Cs2CdGeO4 (I-4, tetragonal) | r²SCAN (remark: without LO-TO splitting) | maximum zone-center phonon frequency (no LO-TO splitting) 763 cm^-1
SrWF6 (Fm-3m, cubic) | WC (remark: without LO-TO splitting) | maximum zone-center phonon frequency (no LO-TO splitting) 665 cm^-1
barium aluminum tantalate (Ba2AlTaO6) (Fm-3m, cubic) | PBEsol (remark: without LO-TO splitting) | maximum zone-center phonon frequency (no LO-TO splitting) 782 cm^-1
S2As2O9 (P21/c, monoclinic), pressure: 1 GPa | MACE-MPA-0+D3(BJ) (machine-learned potential) (remark: without LO-TO splitting) | maximum zone-center phonon frequency (no LO-TO splitting) 1225 cm^-1
Au2In2S3Te (C2, monoclinic) | SG4 (remark: without LO-TO splitting) | maximum zone-center phonon frequency (no LO-TO splitting) 334 cm^-1
BaSiTe3 (C2/m, monoclinic) | PBEsol (remark: without LO-TO splitting) | maximum zone-center phonon frequency (no LO-TO splitting) 380 cm^-1
MgCu2HfSe4 (I-4, tetragonal) | PET-OMAD-S (machine-learned potential) (remark: without LO-TO splitting) | maximum zone-center phonon frequency (no LO-TO splitting) 271 cm^-1
ScInGa2S6 (Imm2, orthorhombic) | MACE-MPA-0 (machine-learned potential) (remark: without LO-TO splitting) | maximum zone-center phonon frequency (no LO-TO splitting) 376 cm^-1
Nb2Fe7 (Fmmm, orthorhombic) | PET-OMat-S (machine-learned potential) (remark: without LO-TO splitting) | maximum zone-center phonon frequency (no LO-TO splitting) 379 cm^-1
MgCdCu4P4 (C2/m) | MACE-MPA-0 (machine-learned potential) (remark: without LO-TO splitting) | maximum zone-center phonon frequency (no LO-TO splitting) 287 cm^-1
Fe2PtMnNi4 (P4/mmm) | MACE-MPA-0 (machine-learned potential) (remark: without LO-TO splitting) | maximum zone-center phonon frequency (no LO-TO splitting) 257 cm^-1
SrVFeP2 (I-4m2, tetragonal) | PBEsol (remark: without LO-TO splitting) | maximum zone-center phonon frequency (no LO-TO splitting) 408 cm^-1
TiCu2Al (P4/mmm, tetragonal) | PET-OMat-S (machine-learned potential) (remark: without LO-TO splitting) | maximum zone-center phonon frequency (no LO-TO splitting) 277 cm^-1
Ir7GeSi6 (P4/mmm, tetragonal) | SevenNet-0 (machine-learned potential) (remark: without LO-TO splitting) | maximum zone-center phonon frequency (no LO-TO splitting) 428 cm^-1
Pt2Mg3 (P-3m1, trigonal) | AM05 (remark: without LO-TO splitting) | maximum zone-center phonon frequency (no LO-TO splitting) 323 cm^-1
PbBeZn2Te4 (P3m1, trigonal) | PET-OMat-S+D3(BJ) (machine-learned potential) (remark: without LO-TO splitting) | maximum zone-center phonon frequency (no LO-TO splitting) 447 cm^-1
Sc6IrCo5 (Cmmm, orthorhombic) | PBEsol (remark: without LO-TO splitting) | maximum zone-center phonon frequency (no LO-TO splitting) 330 cm^-1
MgAu4Sb2 (P42/mnm, tetragonal) | MACE-MPA-0 (machine-learned potential) (remark: without LO-TO splitting) | maximum zone-center phonon frequency (no LO-TO splitting) 299 cm^-1
Hg3Sn3Se4Te2 (C2/m, monoclinic) | PET-OMAD-S (machine-learned potential) (remark: without LO-TO splitting) | maximum zone-center phonon frequency (no LO-TO splitting) 143 cm^-1
rock-salt sodium chloride (Fm-3m, cubic), +2.25% (110) biaxial strain | LDA (remark: without LO-TO splitting) | maximum zone-center phonon frequency (no LO-TO splitting) 193 cm^-1 [measured: NaCl (Fm-3m): highest zone-centre phonon 164 cm⁻¹ (film, far-infrared transmission)]
Sr2In6Si (P-3m1, trigonal) | MACE-MPA-0 (machine-learned potential) (remark: without LO-TO splitting) | maximum zone-center phonon frequency (no LO-TO splitting) 186 cm^-1
Ag2PdO2 (Immm, orthorhombic), -2% (010) biaxial strain | r²SCAN (remark: without LO-TO splitting) | maximum zone-center phonon frequency (no LO-TO splitting) 490 cm^-1
Fe2Pt2PdMn2Ni (C2/m, monoclinic) | PET-OMat-S (machine-learned potential) (remark: without LO-TO splitting) | maximum zone-center phonon frequency (no LO-TO splitting) 261 cm^-1
BeAu2GeO4 (I-4, tetragonal) | PBEsol (remark: without LO-TO splitting) | maximum zone-center phonon frequency (no LO-TO splitting) 770 cm^-1